formula, space group, method, remark, compression modulus [GPa], experiment
HfTeH2, #166, optB88-vdW, -, 46, -
palladous sulfate, #15, DFT (PBEsol), -, 27, -
In2GaAlSb4, #82, PET-MAD-S 1.6 (machine-learned potential), -, 45, -
cristobalite-like boron orthophosphate, -, DFT (PBEsol), -, 56, "bulk modulus = 56 GPa (powder, high-pressure X-ray diffraction)"
NiPtSb2, #164, DFT (PBEsol), -, 134, -
MgScInAl, #47, PET-OMat-S (machine-learned potential), -, 64, -
BaSr3Zn2, #99, SevenNet-0 (machine-learned potential), -, 16, -
Ni5AuSn2, #38, DFT (PBEsol), -, 180, -
Ta4InC2P, #187, MACE-MPA-0 (machine-learned potential), -, 218, -
Fe8B3C, #89, DFT (PBEsol), -, 255, -
Ga7P3Bi2Sb2, #160, DFT (PBEsol), -, 57, -
Mg2Ga2S2Se3, #164, PET-OMat-S+D3(BJ) (machine-learned potential), -, 39, -
Rb2AlF6, #164, DFT (r2SCAN), -, 32, -
LaYAgZn, F-43m, PBEsol+SOC, -, 62, -
Zr2WRh, P4/mmm, DFT (PBEsol), -, 182, -
HfTiLi, #129, PET-OMAD-S (machine-learned potential), -, 45, -
Ti3MoIr2, #65, DFT (PBEsol), -, 232, -
V3P, Pm-3n, DFT (PBEsol), -, 231, -
Cu3BiSe4, #215, DFT (PBEsol), -, 67, -
ZrNbSn, #139, MACE-MPA-0 (machine-learned potential), -, 137, -
InLaTe2, #160, DFT (PBEsol), -, 30, -
Sn2GeSi, #156, GFN1-xTB (tight binding), -, 56, -
Ta2Mn, #140, HISS, doubtful, 161, -
V4GaSi, #123, hybrid DFT (HSE06), -, 195, -